orthorhombic BaCaSi (space group Pnma, orthorhombic); LAK; crystallographic density Dx: 3.41 g/cc
orthorhombic Be2VO3F3 (space group I212121, orthorhombic); r2SCAN meta-GGA (remark: without LO-TO splitting); maximum zone-center phonon frequency (no LO-TO splitting): 1059 cm^-1
monoclinic KSeO2F (space group Cm, monoclinic); PET-MAD, harmonic, on a structure that the potential relaxed and DFT didn't; minimum optical mode frequency at Γ from a machine-learning force field (MLFF, imaginary modes negative): 5 cm^-1; highest Γ-point phonon frequency without LO-TO splitting (machine-learning potential): 875 cm^-1; minimum phonon frequency over cell-doubling q-points with a machine-learned interatomic potential (negative values denote imaginary frequencies): -68 cm^-1; largest imaginary phonon frequency from a machine-learning potential (given as negative, 0 if none): -68 cm^-1; maximum phonon frequency (machine-learning potential): 906 cm^-1
rhombohedral ZrNbC2 (space group R-3m, rhombohedral); PBEsol, at 300 K with vibrations; V(300 K) from PBEsol including phonons: 11.89 Å3/atom
tetragonal Na3SrAu (space group P4mm, tetragonal); time-dependent LDA; TDDFT principal electron energy-loss peak position: 6 eV
B1 SrTe; HSE06 hybrid DFT; E_f: -1.96 eV per atom
tetragonal K2InAlTe4 (space group I-42m, tetragonal); r²SCAN+rVV10; E_f: -0.91 eV per atom
Ta3NbC2S4 (space group P3m1); r2SCAN meta-GGA; degree of current spin polarization (negative when minority-spin dominated): 0.0 %; min. plasma freq. over all directions: 0.97 eV; intraband plasma frequency maximised over crystal directions: 4.85 eV; ρ × λ: 20.2 10⁻¹⁶ Ω m²; (ρλ)_min (best transport axis): 13.8 10⁻¹⁶ Ω m²; ρ × λ (worst-case axis): 264.3 10⁻¹⁶ Ω m²
tetragonal CuInSnTe4 (space group I-4, tetragonal); r²SCAN with spin-orbit coupling; single-axis share of the spin texture at the conduction band minimum in r²SCAN: 50 %; conduction-band-edge spin splitting calculated with r²SCAN: 2 meV; VB-edge spin splitting Δv from r2SCAN: 5 meV; r2SCAN valence-band split-off energy: 0.615 eV; αR (CBM, r2SCAN): 0.10 eV Å
Li2Zn3O4 (space group Pmm2); HSE06 hybrid DFT; mean atomic volume: 11.0 Å3/atom
orthorhombic Hg4ScF5 (space group Cmmm, orthorhombic); HSE06 hybrid DFT; computed band-gap energy: 0.84 eV
Tl2MgSi3Se8 (space group C2/c); r²SCAN+rVV10; mean atomic volume: 27.2 Å3/atom
Cu2ZnI2Cl4 (space group P2); r²SCAN+rVV10; crystallographic density Dx: 3.46 g/cc; formation energy with respect to competing phases: 182 meV per atom; cohesive energy: 2.63 eV per atom
α-Sr2V2O7 (space group P-1, triclinic); r2SCAN meta-GGA (remark: without LO-TO splitting); maximum zone-center phonon frequency (no LO-TO splitting): 948 cm^-1
hexagonal Ba4BeO3Te2 (space group P63/mmc, hexagonal); r²SCAN with independent particles and HSE06's gap, where absorption reaches 1 per μm (remark: by direct transitions alone, 0.16 eV above the indirect gap); threshold energy hν for an absorption coefficient of 1 per micron: 3.34 eV
K2I3Br (space group C2/m); r2SCAN meta-GGA; electronic part of the relative permittivity (εel): 3.28
hexagonal BaAuSb (space group P63/mmc, hexagonal); r2SCAN meta-GGA; mean atomic volume: 31.3 Å3/atom; vs measured: volume = 30.23 Å³/atom (diffraction)
Hg2AuNbF6 (space group Cm), no spin; vdW-DF3-opt2; E_f: -2.14 eV per atom
Mo2GaC MAX phase (space group P63/mmc); r²SCAN, from the Fermi surface; ⟨ωp⟩: 5.26 eV
cubic ScPd2Sb (space group Fm-3m, cubic); r2SCAN meta-GGA; mean atomic volume: 17.7 Å3/atom
monoclinic Tl2Ti2O5 (space group C2/m, monoclinic); r²SCAN, averaged at 300 K; average hole effective mass: 1.86 mₑ
Li2PtGe (space group F-43m); r2SCAN meta-GGA; mean atomic volume: 13.6 Å3/atom
CaPO3F (space group C2/m); r2SCAN meta-GGA; crystallographic density Dx: 2.96 g/cc; cohesive energy: 5.55 eV per atom
tetragonal TeOF2 (space group P41, tetragonal); HSE06 hybrid DFT; computed band-gap energy: 5.94 eV
Th2SbN2 (space group I4/mmm); r2SCAN meta-GGA; mean atomic volume: 22.8 Å3/atom; vs measured: volume = 22.25 Å³/atom (diffraction)
hexagonal LaCo2H6 (space group P6/mmm, hexagonal), no spin; r2SCAN meta-GGA; crystallographic density Dx: 5.84 g/cc; cohesive energy: 3.34 eV per atom; DOS at the Fermi level: 1.258 per eV per atom
trigonal ThBeAlSi2 (space group P3m1, trigonal); r2SCAN meta-GGA; crystallographic density Dx: 5.47 g/cc; cohesive energy: 4.80 eV per atom; DOS at the Fermi level: 0.367 per eV per atom
tetragonal CaPd2H (space group I4/mmm, tetragonal); r2SCAN meta-GGA; mean atomic volume: 15.0 Å3/atom
orthorhombic YZn3 (space group Pnma, orthorhombic); r2SCAN meta-GGA; crystallographic density Dx: 6.56 g/cc; formation energy with respect to competing phases: -4 meV per atom; cohesive energy: 2.54 eV per atom; DOS at the Fermi level: 0.42 per eV per atom
tetragonal CaPdH (space group P4/mmm, tetragonal); DFT (PBEsol); logarithmically averaged phonon energy ħω_log: 26.9 meV; λ⟨ω²⟩: 1675 meV²
hexagonal Li2TmZn4 (space group P63/mmc, hexagonal); r²SCAN, at 300 K with vibrations; r2SCAN volume at 300 K including vibrational effects: 17.07 Å3/atom
tetragonal CuBe2BS4 (space group I-4, tetragonal), compare: mixture; RPBE against the same mixture; ΔE_RPBE vs. competing-phase mixture: 39 meV per atom